Calculated properties

Compound; Symmetry; Case; Functional; Remark; Result; measured
stannite-type Cu2MnSnS4; -; (110) biaxial strain, ε = +0.5%; DFT-HSE06; -; "largest atomic spin magnetic moment 4.470 μ_B; energy relative to the unstrained structure 0.377 meV atom⁻¹; mean biaxial stress (tension positive) 0.586 GPa"; unstrained Cu2MnSnS4 (I-42m): ordered moment = 4.28 μB (single crystal, for Mn, 2 K, single-crystal neutron diffraction)
YAuSe2; R-3m, no. 166; -; SCAN+rVV10; -; harmonic average of the effective mass of holes over crystal directions 0.409 m0; -
AlNbO4; F-43m; on the lattice of GaNbO4; DFT-PBEsol; -; lowest Γ-point phonon frequency excluding acoustic modes (imaginary reported as negative) 133.8 cm-1; -
VO2; Fm-3m, no. 225; -; PET-OMat-S (machine-learned potential); -; atomic volume 9.2 A^3/atom; VO2 (P21/c): volume = 9.84 Å³/atom (diffraction)
NiCo3; Pm-3m, no. 221; lattice parameters set to MoCo3 values; PBEsol+DMFT; -; "maximum dynamically screened moment of a d shell in the paramagnetic state 1.141 μ_B; largest instantaneous d-shell magnetic moment 1.726 μ_B; m*/m_band 3.085"; -
MoPd3; R-3m, no. 166; under +2.25% shear between [1-100] and [11-20]; DFT-r2SCAN; -; "average DOS within approximately ±0.2 eV of the Fermi level 0.964 states/eV per atom; ⟨vF⟩ 4.132 10⁵ m/s; energy relative to the unstrained structure 1.191 meV atom⁻¹; shear stress component 0.868 GPa"; -
ErAuCu4; F-43m, no. 216; ε_biax = +2.4% in the (001) plane, all other strains zero; DFT-PBEsol; -; "average DOS within approximately ±0.2 eV of the Fermi level 1.451 states/eV per atom; near-EF spin polarization -57.19 %; largest atomic spin magnetic moment 2.581 μ_B; energy relative to the unstrained structure 13.97 meV atom⁻¹; mean biaxial stress (tension positive) 5.896 GPa"; -
Ru5PtAl6; C2/m, no. 12; -; DFT-PBEsol; doubtful: it relaxed to a cell whose proportions differ from the given one's by over 8%; formation energy from the elements -0.75 eV atom⁻¹; -
Ti3SeS; Cmcm, no. 63; lattice parameters set to Zr3SeS values; DFT-PBEsol; -; lowest Γ-point phonon frequency excluding acoustic modes (imaginary reported as negative) 68.24 cm-1; -
BeHF; I2_12_12_1, no. 24; -; LAK; doubtful: it includes the strain energy of another functional's geometry; energy of mixing ΔE_mix (reference states: BeH2 and BeF2, both in space group I-42d) 44.42 meV atom⁻¹; -
ZrAgGa; Amm2, no. 38; -; MS-B86bl; -; atomic volume 18.2 A^3/atom; -
Hg3ZnSTe3; R3m; -; mBEEF; -; calculated E_gap 0.00 eV; -
Ba2CrSbO6; Fm-3m, no. 225; (111) biaxial strain, ε = -0.75%; PET-OMat-S (machine-learned potential); -; "energy relative to the unstrained structure 1.508 meV atom⁻¹; mean biaxial stress (tension positive) -2.368 GPa"; -
Al2SnSe; I-42d, no. 122; ε_biax = +3% in the (110) plane, all other strains zero; DFT-r2SCAN; -; lowest Γ-point phonon frequency excluding acoustic modes (imaginary reported as negative) 75.99 cm-1; -
NaCuC2; P4/mmm, no. 123; -; DFT-r2SCAN; -; "cell parameter a 3.725 Å; c-axis lattice parameter 4.913 Å; mass per unit volume 2.692 g cm⁻³; ⟨dNN⟩ 1.757 Å"; a = 3.766 Å (X-ray powder diffraction)
LiRbK2OI2; I4mm, no. 107; -; DFT-HSE06; -; calculated lowest direct bandgap 3.014 eV; -